formula  space group  case  functional  remark  result  experimental value
SrDy₂O₄ (strontium dysprosium oxide)  #62  -  PBE0  -  cell volume per atom 14.6 Å3/atom  -
PbTm₂S₄ (lead thulium sulfide)  #62  (001)-oriented surface  r²SCAN  -  surface energy per unit area 0.49 J/m^2  -
zinc-blende BP  #216  -  PBEsol, with HSE06's band energies  -  acoustic scattering fraction of the p-type resistivity ρ_ac/ρ (nearest 5%) 55 %; hole transport lifetime τ_tr 270 fs; hole mobility μ_h along the most favorable axis, calculated with full matrix elements 1100 cm²/(V s); absolute value of the Seebeck coefficient S at p = 10¹⁸ cm⁻³ (p-type, same model) 440 μV K⁻¹; hole density-of-states effective mass (HSE06 bands) 0.92 m₀; μ(m*_DOS/m_0)^(3/2) for holes 940 cm²/(V s)  -
Mg₄MnTe₅ (magnesium manganese telluride)  #82  -  r2SCAN+rVV10, with HSE06's ε∞  -  highest zone-centre vibrational frequency including the LO shift 286 cm^-1  -
ZrNb2N2  R-3m  -  r²SCAN  -  cell volume per atom 13.0 Å3/atom  -
NbSi (niobium silicide)  #63  -  r²SCAN  -  bulk modulus B 196 GPa  -
Ag2CdSiS4  I-42m  -  r²SCAN  -  theoretical min. direct gap 1.52 eV  Ag2CdSiS4 (Pmn21): band gap = 2.56 eV (powder, diffuse reflectance)
Ni₅Zn₂Sn intermetallic  #139  -  r²SCAN  -  shear modulus μ 71 GPa; Young's modulus 189 GPa  -
Tl₃O₄ (thallium oxide)  #227  -  PBEsol  -  formation energy -0.70 eV atom⁻¹  -
KInTe₂ (potassium indium telluride)  #140  temperature: 300  r2SCAN+rVV10  -  lattice thermal conductivity along [001] at 300 K obtained by solving the BTE with r2SCAN force constants 3.06 W m-1 K-1  -
Li₄Ca₃Si₂N₆(001) slab  #12  -  r²SCAN  may be polar  surface energy per unit area 1.43 J/m^2  -
BaSI  #71  -  r2SCAN+rVV10  -  D_calc 4.25 g/cc; formation energy with respect to competing phases 45 meV per atom; crystal binding energy relative to isolated atoms 4.12 eV atom⁻¹  -
HgCd₂S₃ (mercury cadmium sulfide)  #9  -  r²SCAN  -  lattice thermal conductivity along the a axis at 300 K from the Boltzmann transport equation with r2SCAN 1.24 W m-1 K-1; lattice contribution to the thermal conductivity along b at 300 K (Boltzmann transport, r2SCAN meta-GGA) 1.05 W m-1 K-1; lattice thermal conductivity along [001] at 300 K obtained by solving the BTE with r2SCAN force constants 1.31 W m-1 K-1; phonon mean free path at 50% cumulative lattice thermal conductivity at 300 K (BTE, r2SCAN) 12.2 nm; Tr(κ_L)/3 of the isotopically pure material at 300 K (BTE, r2SCAN functional) 1.21 W m-1 K-1; four-phonon contribution to the total scattering rate of heat-carrying phonons at 300 K (BTE, r2SCAN) 31.9 %  -
Zr₃SnO₈ (zirconium tin oxide)  #121  -  HSE06  -  theoretical min. direct gap 5.70 eV; D_calc 6.38 g/cc; formation energy with respect to competing phases 60 meV per atom  -
BiCu3Co4O12  Im-3  -  r2SCAN+U+rVV10  -  shear modulus μ 116 GPa; Young's modulus 297 GPa  -
InV₂O₅ (indium vanadium oxide)  #63  -  r²SCAN  -  formation energy -2.36 eV atom⁻¹  -